Crystal & Symmetry & Case & Theory & Computed bandgap energy [eV] & lab value \\
\hline
In2AlP2As & Imm2 & - & WC & 0.93 & - \\
ilmenite TiNiO3 & - & - & DFT (PBEsol) & 0.77 & - \\
InGaAl2N4 & P3m1 & +1% uniaxial strain along [0001] & PBE0@PBE & 2.87 & - \\
CaMgSeTe & R3m & - & PBE0@PBE & 3.28 & - \\
TaVMo2Se8 & - & sheet & HSE03 & 0.00 & - \\
LaCuOSe & P4/nmm & - & r2SCAN+rVV10 & 1.86 & band gap = 2.8 eV (powder, diffuse reflectance absorption edge) \\
CrB-type CaSi & Cmcm & at 6 GPa & DFT-LDA & 0.00 & - \\
ZrSSe & P3m1 & uniaxial strain ε = +1.2% along [11-20] & GW (G0W0 from PBE) & 1.03 & ZrSSe (P-3m1): band gap = 1.46 eV (single crystal, n-type, approximate) \\
InAl2As3 & Imm2 & - & DFT (PBE) & 0.88 & - \\
LiF & - & under 6 GPa & GW (G0W0 from PBE) & 14.29 & LiF (Fm-3m) at ambient pressure: band gap = 13.6 eV (direct, at zone centre) \\
AlTaO4 & C2/m & - & HSE06@PBE & 6.02 & - \\
ordered In0.25Ga0.75Se & P3m1 & - & r2SCAN meta-GGA & 0.98 & - \\
GeSi5N8 & R-3m & - & DFT-LDA & 2.33 & - \\
IrNi5Cu2Al8 & Cmmm & - & SCAN & 0.00 & - \\
ordered Sn0.5Si0.5O2 & P-421m & lattice parameters set to SnGeO4 values & HSE06@PBE & 2.58 & - \\
CdAsTe3 & C2/m & -3% biaxial (001) strain at constant perpendicular cell length & rev-vdW-DF2 & 0.00 & - \\